ordered Hf0.25Zr0.75Si0.5Ge0.5 in Pm
functional: PBE
formation enthalpy: -0.8 eV/atom

MnInSr2O5F in Pmmm
functional: PBEsol
remark: not the ground state
Debye temperature from elastic wave velocities: 500.6 K

ordered In0.75Al0.25P in Cm, constrained to the Ga3AlP4 lattice
functional: r²SCAN+D3(BJ)
direction-averaged hole mass mh (harmonic mean): 0.283 m_0

Mn2BiCl in P3m1
functional: r²SCANh
theoretical direct band gap: 0.608 eV
max. atomic spin moment ms: 4.360 Bohr magnetons

Ga3Sc2BiN6 in P3m1
functional: PBEsol
ρ: 7.372 g/cc
average distance from each atom to its closest neighbor: 2.199 Å
lattice parameter a: 3.154 Å
lattice parameter c: 15.48 Å
mean Bi-site bond distance (CN = 6): 2.486 Å

ordered AlSb0.25As0.75 in Pmm2
functional: r²SCAN
Voigt–Reuss–Hill shear modulus: 41.36 GPa
E_VRH: 103.7 GPa
νH: 0.253
theoretical Vickers hardness (Hv, empirical model): 6.245 GPa
longitudinal acoustic velocity (polycrystalline average): 5.690 km s⁻¹

Fe4ZrSr in F-43m, at 12 GPa
functional: PBE
remark: doubtful
magnetization M: 1.0 Bohr magnetons per atom

AlGa2As3 in P3m1
functional: HSE06
theoretical direct band gap: 1.615 eV

Ge2Si3C3Sn2 in R3m
functional: optB88-vdW
remark: doubtful: it includes the strain energy of another functional's geometry
formation enthalpy: 0.4 eV/atom

filled skutterudite Fe4CeP12
functional: LDA
ρ: 5.412 g/cc
average distance from each atom to its closest neighbor: 2.238 Å
lattice parameter a: 7.670 Å
mean Fe-site bond distance (CN = 6): 2.195 Å
observed: a = 7.792 Å (filled skutterudite, X-ray diffraction)

sylvite (KCl)
functional: PBEsol
volume per atom: 30 Å³/atom
observed: volume 31.15 Å³/atom (diffraction)

NiPtFe2 in Pmmm, +1.6% equibiaxial strain in (010), other strain components zero
functional: PBEsol
magnetization M: 1.6 Bohr magnetons per atom

SiGeN2O in P21, under biaxial strain of -1% in the (100) plane
functional: PBEsol
remark: without LO-TO splitting
highest Γ-point phonon frequency: 992 cm-1

ZnMn in Pm-3m, +2% equibiaxial strain in (110), other strain components zero
functional: PBEsol
average distance from each atom to its closest neighbor: 2.564 Å
shortest Zn nearest-neighbour distance: 2.564 Å
first-shell Zn bond distance (max.): 2.597 Å

HfZrW2Re2 in Imm2
functional: SevenNet-0 (machine-learned potential)
Voigt–Reuss–Hill shear modulus: 31.15 GPa
E_VRH: 89.27 GPa

WSeTe, atomically thin sheet, +2.4% equibiaxial in-plane strain
functional: PBEsol
remark: doubtful
CBM depth below vacuum: 4.2 eV

In2ZnSe4 in Aem2
functional: PBE+D3(BJ)
energy relative to the ordered I-4 structure: 9.314 meV per atom

B20 BeAu
functional: PET-OMat-S (machine-learned potential)
volume per atom: 13 Å³/atom
observed: volume 12.71 Å³/atom (diffraction)

Nb2ZrHf2N5 in Immm, under biaxial strain of +1.5% in the (001) plane
functional: PBEsol
theoretical bandgap energy: 0.0 eV

ZrPbSr2O6 in Fm-3m
functional: r²SCAN
remark: without LO-TO splitting
highest Γ-point phonon frequency: 808 cm-1

La2K2Si3O10 in I4/mmm
functional: PBEsol
bulk modulus: 122 GPa

Sn2ZrSr3O9 in P-3m1
functional: PBE
remark: without LO-TO splitting
highest Γ-point phonon frequency: 801 cm-1

AlMo3C2 MAX phase
functional: SCAN
remark: doubtful: it includes the strain energy of another functional's geometry
formation enthalpy: 0.0 eV/atom

Ni5CoOsMn in Pmm2
functional: PBEsol
volume per atom: 11 Å³/atom

SnC3O8 in C2/m
functional: LDA
formation enthalpy: -0.2 eV/atom

Ti2SrB2O7 in R32, under uniaxial strain of +1.5% in the [11-20] direction
functional: LDA+U
magnetization M: 0.2 Bohr magnetons per atom

BiK3Cl6 in Fm-3m
functional: MACE-MPA-0+D3(BJ) (machine-learned potential)
formation enthalpy: -1.7 eV/atom

NiTi2Si6 in Immm
functional: PBE
ρ: 3.860 g/cc
average distance from each atom to its closest neighbor: 2.478 Å
lattice parameter a: 3.497 Å
lattice parameter b: 7.355 Å
lattice parameter c: 10.80 Å
mean Ti-site bond distance (CN = 8): 2.629 Å

ordered Hf0.5Zr0.5 in P-6m2, -4.5% equibiaxial strain in (0001), other strain components zero
functional: r²SCAN
lowest optical-branch frequency at the BZ center (negative for an imaginary mode): 83.33 cm-1

CdSiMoO6 in P312, under uniaxial strain of +3.6% in the [1-100] direction
functional: HSE06@PBE
theoretical bandgap energy: 3.5 eV

NiPtFeTa in P4mm
functional: PBEsol
density of electronic states g(E) within roughly 0.2 eV on either side of the Fermi level: 0.957 states/eV per atom
mean Fermi velocity ⟨vF⟩: 3.151 10⁵ m/s
DOS spin polarization near EF: -46.97 %
max. atomic spin moment ms: 2.845 Bohr magnetons

Ni2CoHfSi4 in Pm, at 5 GPa
functional: PET-OMAD-S (machine-learned potential)
volume per atom: 12 Å³/atom